Simulation summary

crystal; symmetry; system; experiment; functional; remark; result
MgZn₂Cd₃O₆; P3m1, no. 156; -; -; MACE-MPA-0 (machine-learned potential); -; volume per atom 15 Å3/atom
Ac; Fm-3m; (110) surface, 5.9 Å film; -; PET-MAD-S 1.6 (machine-learned potential); -; E_surf 0.7 J m-2
ZrTaSnS₆; -; freestanding sheet; -; MACE-MPA-0 (machine-learned potential); -; enthalpy of formation -1.0 eV/atom
PbF4; I4/mmm; sheet, 1 layer; -; DFT (LDA); -; valence band maximum below the vacuum level 10.6 eV
ordered SnSe₀.₅S₀.₅; P4/mmm, no. 123; -; -; LDA (VWN); -; theoretical bandgap 0.0 eV
YScN2; P4/mmm; -; -; PET-MAD-S 1.6 (machine-learned potential); -; enthalpy of formation -2.0 eV/atom
Nb3VSe8; P3m1; neutral Nb vacancy (site 1 of 3), 36-atom cell, from the pure elements; -; MACE-MPA-0 (machine-learned potential); doubtful: it includes the strain energy of another functional's geometry; energy of formation 4.0 eV
AlBN₂; -; freestanding sheet; -; DFT-PBE; -; valence band maximum below the vacuum level 5.3 eV
Co₄SbAs₃S₄; R3, no. 146; -; -; PET-OMat-S+D3(BJ) (machine-learned potential); -; incompressibility 144 GPa
RuRhCo₂(110) surface; P4/mmm, no. 123; 7.4 Å slab; -; DFT-PBE; -; magnetization M 0.8 μ_B/atom
ordered Sn₀.₂₅Si₀.₇₅C; P3m1, no. 156; -; -; DFT-PBEsol; -; volume per atom 12 Å3/atom
WMoSi4; P4/mmm; (110) surface, 6.8 Å film; -; DFT-PBEsol; -; density of electronic states g(E) within roughly 0.2 eV on either side of the Fermi level 0.664 states/eV per atom
Ag₂In(11-20) surface; R3m, no. 160; 4.5 Å slab; -; DFT-PBE; -; theoretical bandgap 0.0 eV
Ni2Au3Al3; P4mm; (110) surface, 11.5 Å film; -; PET-OMat-S (machine-learned potential); -; E_surf 0.8 J m-2
Pt₃CoSi₄; Cmc2₁, no. 36; -; -; DFT-PBE; -; volume per atom 15 Å3/atom
3R-NbSe2; R3m; sheet, 1 layer; NbSe2 (P63/mmc): work function 5.9 eV; DFT-PBEsol; -; work function Φ 5.6 eV